First-principles data

According to HSE06, Hg4Mg3Se7 (R3m) (14% unlike-species pairs, R3m ordering) has a lattice parameter a of 4.308 angstrom, a unit-cell edge length c of 73.58 angstrom, a mass per unit volume of 6.016 g/cm3 and a ⟨d_NN⟩ of 2.622 angstrom.

According to r²SCAN+D3(BJ), GaInTe3 (R3m) has a lattice parameter a of 4.161 angstrom, a unit-cell edge length c of 28.54 angstrom, a mass per unit volume of 6.604 g/cm3 and a ⟨d_NN⟩ of 2.853 angstrom.

According to HSE06+D3, Ga3In5Se4Te4 (P3m1) has a lattice parameter a of 4.071 angstrom, a unit-cell edge length c of 34.65 angstrom, a mass per unit volume of 5.372 g/cm3, a ⟨d_NN⟩ of 2.656 angstrom, a distance from indium to the closest atom in its first coordination shell of 2.620 angstrom and a maximum first-shell bond length around indium of 2.787 angstrom.

According to r2SCAN, YCoIr4 (Cmmm) has a lattice parameter a of 5.323 angstrom, a lattice constant b of 8.728 angstrom, a unit-cell edge length c of 4.226 angstrom, a mass per unit volume of 15.51 g/cm3, a ⟨d_NN⟩ of 2.581 angstrom and a distance from cobalt to the closest atom in its first coordination shell of 2.473 angstrom.

At the r2SCAN level, AgPd5 (C2/m) (under biaxial strain of +1% in the (001) plane) shows a lattice parameter a of 4.883 angstrom, a lattice constant b of 8.423 angstrom, a unit-cell edge length c of 4.809 angstrom, a mass per unit volume of 11.47 g/cm3, a ⟨d_NN⟩ of 2.765 angstrom and a distance from palladium to the closest atom in its first coordination shell of 2.765 angstrom.

At the PBEsol level, Co2MnNi8 (C2/m) shows a lattice parameter a of 12.58 angstrom, a lattice constant b of 3.477 angstrom, a unit-cell edge length c of 5.486 angstrom, a mass per unit volume of 9.197 g/cm3, a ⟨d_NN⟩ of 2.436 angstrom and a conventional unit cell angle β of 104.9 degrees.

At the PBEsol level, CoFe5Ni (R3m) (under biaxial strain of +3% in the (10-10) plane) (remark: doubtful) shows a lattice parameter a of 2.418 angstrom and a unit-cell edge length c of 43.16 angstrom.

At the r2SCAN level, Zr2Ir3CuSi4 (P-4m2) shows a lattice parameter a of 3.925 angstrom, a unit-cell edge length c of 10.07 angstrom, a mass per unit volume of 10.00 g/cm3 and a ⟨d_NN⟩ of 2.474 angstrom.

In experiments on FeP4 (C2221), a = 5.005, b = 10.213, c = 5.53 Å (diffraction, on the paper's own axes) and the density is 4.22 g/cm³ (orthorhombic high-pressure (p), 298 K, X-ray density). At the HSE06 level, FeP4 (C2221) shows a lattice parameter a of 4.973 angstrom, a lattice constant b of 10.17 angstrom, a unit-cell edge length c of 5.510 angstrom, a mass per unit volume of 4.286 g/cm3 and a ⟨d_NN⟩ of 2.169 angstrom.

According to PBEsol, Cd3Mg3Se2Te4 (P3m1) has a lattice parameter a of 4.473 angstrom, a unit-cell edge length c of 21.75 angstrom, a mass per unit volume of 4.753 g/cm3 and a ⟨d_NN⟩ of 2.700 angstrom.

At the r2SCAN level, NbNi (Pmma) shows a lattice parameter a of 4.370 angstrom, a lattice constant b of 2.698 angstrom, a unit-cell edge length c of 4.765 angstrom, a mass per unit volume of 8.962 g/cm3, a ⟨d_NN⟩ of 2.619 angstrom and a distance from nickel to the closest atom in its first coordination shell of 2.619 angstrom.

In experiments on unstrained S3Zr2 (phase not stated), the density is 4.29 g/cm³. At the r2SCAN level, S3Zr2 (C2/m) (-2.25% uniaxial strain parallel to [100]) shows a lattice parameter a of 6.147 angstrom, a lattice constant b of 10.94 angstrom, a unit-cell edge length c of 6.392 angstrom, a mass per unit volume of 4.560 g/cm3, a ⟨d_NN⟩ of 2.535 angstrom and a distance from zirconium to the closest atom in its first coordination shell of 2.530 angstrom.

At the r2SCAN level, C5Ti2WZr2 (R-3m) (under 8 GPa pressure) shows a lattice parameter a of 3.142 angstrom, a unit-cell edge length c of 77.04 angstrom, a mass per unit volume of 7.898 g/cm3, a ⟨d_NN⟩ of 2.198 angstrom, a distance from tungsten to the closest atom in its first coordination shell of 2.176 angstrom and a maximum first-shell bond length around tungsten of 2.183 angstrom.

According to r2SCAN, LaPdInGa2 (Imm2) has a lattice parameter a of 4.376 angstrom, a lattice constant b of 4.486 angstrom, a unit-cell edge length c of 11.03 angstrom, a mass per unit volume of 7.664 g/cm3, a ⟨d_NN⟩ of 2.672 angstrom and a distance from indium to the closest atom in its first coordination shell of 2.635 angstrom.

According to HSE06, AsCuLiRb (P21/m) (under biaxial strain of +3% in the (001) plane) has a lattice parameter a of 6.521 angstrom, a lattice constant b of 5.127 angstrom, a unit-cell edge length c of 6.439 angstrom, a mass per unit volume of 3.576 g/cm3, a ⟨d_NN⟩ of 2.665 angstrom and a distance from rubidium to the closest atom in its first coordination shell of 3.334 angstrom.

According to r2SCAN, AgAu4Ba2Sb3 (P-4m2) has a lattice parameter a of 4.849 angstrom, a unit-cell edge length c of 11.06 angstrom, a mass per unit volume of 9.809 g/cm3, a ⟨d_NN⟩ of 2.932 angstrom, a distance from silver to the closest atom in its first coordination shell of 2.790 angstrom and a maximum first-shell bond length around silver of 2.790 angstrom.

At the r2SCAN level, Al3As4In3P2 (Cm) (under 2 GPa pressure) shows a lattice parameter a of 15.13 angstrom, a lattice constant b of 4.066 angstrom, a unit-cell edge length c of 9.721 angstrom, a mass per unit volume of 4.545 g/cm3, a ⟨d_NN⟩ of 2.439 angstrom and a distance from indium to the closest atom in its first coordination shell of 2.516 angstrom.

According to PBEsol, CoCsCuS2 (I-4m2) (+1.5% uniaxial strain parallel to [001]) has a lattice parameter a of 3.821 angstrom, a unit-cell edge length c of 14.02 angstrom, a mass per unit volume of 5.184 g/cm3, a ⟨d_NN⟩ of 2.540 angstrom, a distance from cobalt to the closest atom in its first coordination shell of 2.299 angstrom and a maximum first-shell bond length around cobalt of 2.299 angstrom.

According to r2SCAN, Hf2O8TiV (Pmm2) (-1.6% uniaxial strain parallel to [010]) has a lattice parameter a of 3.838 angstrom, a lattice constant b of 3.842 angstrom, a unit-cell edge length c of 10.11 angstrom, a mass per unit volume of 6.505 g/cm3, a ⟨d_NN⟩ of 1.967 angstrom and a distance from vanadium to the closest atom in its first coordination shell of 1.898 angstrom.

According to r2SCAN, In2B2PAs3 (Cm) (+0.75% biaxial strain in the (010) plane) has a lattice parameter a of 13.83 angstrom, a lattice constant b of 3.739 angstrom, a unit-cell edge length c of 6.805 angstrom, a mass per unit volume of 5.288 g/cm3, a ⟨d_NN⟩ of 2.222 angstrom and a distance from indium to the closest atom in its first coordination shell of 2.514 angstrom.

According to r2SCAN, Ag4InSc5 (P4/mmm) (under biaxial strain of +0.75% in the (001) plane) has a lattice parameter a of 3.459 angstrom, a unit-cell edge length c of 17.23 angstrom, a mass per unit volume of 6.211 g/cm3, a ⟨d_NN⟩ of 2.974 angstrom, a distance from indium to the closest atom in its first coordination shell of 3.096 angstrom and a maximum first-shell bond length around indium of 3.552 angstrom.

Experiment gives PbS (Fm-3m) a density of 7.61 g/cm³ (298 K). According to r²SCAN+rVV10, PbS (P63mc) has a lattice parameter a of 3.978 angstrom, a unit-cell edge length c of 17.19 angstrom, a mass per unit volume of 6.745 g/cm3, a ⟨d_NN⟩ of 2.682 angstrom, a distance from lead to the closest atom in its first coordination shell of 2.682 angstrom and a maximum first-shell bond length around lead of 2.682 angstrom.

As measured, NbS (P-6m2) has a = 3.32, c = 3.23 Å (WC type, S-poor, in equilibrium with Nb, X-ray powder diffraction). According to r2SCAN, niobium monosulfide (P-6m2) has a lattice parameter a of 3.298 angstrom, a unit-cell edge length c of 3.313 angstrom, a mass per unit volume of 6.649 g/cm3 and a ⟨d_NN⟩ of 2.524 angstrom.

As measured, Cu2Se3Si (Cc) has a = 6.669, b = 11.797, c = 6.633 Å (single crystal, single-crystal X-ray diffraction, on the paper's own axes). As measured, unstrained Cu2Se3Si (β, monoclinic, Cc) has a density of 5.237 g/cm³ (X-ray density). At the r2SCAN level, Cu2Se3Si (Cc) (under biaxial strain of +4.5% in the (100) plane) shows a lattice parameter a of 6.553 angstrom, a lattice constant b of 12.26 angstrom, a unit-cell edge length c of 6.980 angstrom, a mass per unit volume of 4.936 g/cm3, a ⟨d_NN⟩ of 2.352 angstrom and a distance from selenium to the closest atom in its first coordination shell of 2.264 angstrom.